Computed values

With PET-OMAD-S (machine-learned potential), we obtain for GaBi (Fm-3m) a volume of 25.5 Å³/atom.
With MS2, we obtain for Te2MoO9 (Cmmm) a mean electron mass of 0.36 m_e.
Calculations on AlIn5P4As2 (P3m1) with LDA yield a hole mass (harmonic mean over directions) of 0.112 m_e.
Calculations on 2H-InCuO2 with PBEsol yield a calculated band gap of 0.40 eV.
Calculations on WTa3Hf2C6 (C2) with SevenNet-l3i5 (machine-learned potential) yield a lowest optical phonon at the zone centre (negative if imaginary) of 81.58 cm⁻¹.
With r²SCAN, we obtain for InGa2AsSb2 (Imm2) a volume of 28.7 Å³/atom.
Calculations on TeI2 (P4_2/mnm) with rev-vdW-DF2 yield a volume of 47.2 Å³/atom.
With PBE+D3, we obtain for Mg6S4TeSe (R3) a hole mass (harmonic mean over directions) of 0.751 m_e.
With HSE06@PBE, we obtain for Sn2CO6 (C222) (at 12 GPa) a calculated smallest direct gap of 3.152 eV.
Calculations on B3NPAs (P3m1) with PBEsol (remark: doubtful: the gap is so narrow that the bands may be inverted) yield a hole mass (harmonic mean over directions) of 0.281 m_e.
With PET-OMat-S+D3(BJ) (machine-learned potential), we obtain for MgCd2ZnS4 (P3m1) a volume of 23.0 Å³/atom.
With r²SCAN, we obtain for Pt3Ta5Si8 (Pm) an energy of formation of -0.38 eV/atom.
With PBEsol, we obtain for Fe3NiB2 (Fmm2) (-3% uniaxial strain along [001]) a longest distance from Fe to its first shell of neighbours of 2.676 Å and a mean transverse strain of 0.983 %.
With PBEsol+D3(BJ), we obtain for H2S (P4_2nm) a mean electron mass of 0.59 m_e.
Calculations on GeSi7 (P-43m) (-1.2% biaxial strain in the (001) plane) with GFN1-xTB (tight binding) yield a lowest optical phonon at the zone centre (negative if imaginary) of 95.19 cm⁻¹.
With PET-MAD-S 1.6 (machine-learned potential), we obtain for InSc2 (P6_3/mmc) an energy of formation of -0.47 eV/atom.
With PBEsol, we obtain for PtCu (Pm-3m) (remark: doubtful: it includes the strain energy of another functional's geometry) an energy of formation of -0.07 eV/atom.
Calculations on TiSi6C7 (R3m) (uniaxially strained by +1.5% along [0001]) with rSCAN yield a calculated band gap of 0.95 eV.
With PBEsol, we obtain for WS2 (P2_1/c) (uniaxially strained by -3% along [001]) a volume of 16.4 Å³/atom. In the lab, unstrained WS2 (R3m) shows a volume of 17.74 Å³/atom (diffraction).
With MACE-MPA-0 (machine-learned potential), we obtain for Zr2Hf2C3N (R3m) a shear modulus (Hill average) of 187.6 GPa, a Young's modulus (Hill average) of 456.6 GPa, an elastic constant C11 of 522.4 GPa, an elastic constant C12 of 146.5 GPa, an elastic constant C13 of 146.1 GPa and an elastic constant C33 of 499.8 GPa.
With PBEsol, we obtain for a sheet of MoReS4 (-1.5% biaxial strain in its plane) a work function of 4.51 eV.
Calculations on HfSiO4 (Fmmm) (uniaxially strained by -0.8% along [010]) with PBEsol yield an energy relative to the unstrained cell of 0.266 meV/atom and a uniaxial stress, positive in tension of -0.409 GPa.
Calculations on Al3P2As (Imm2) with PBEsol yield a density of 2.841 g/cm³, a mean distance to the nearest neighbour of 2.381 Å, a lattice constant a of 3.916 Å, a lattice constant b of 11.74 Å, a lattice constant c of 5.535 Å and a mean distance from the Al site to its 4 nearest neighbours of 2.398 Å.
Calculations on SrFe2F8 (I422) with PBE+U yield a largest spin moment on one atom of 4.410 μB.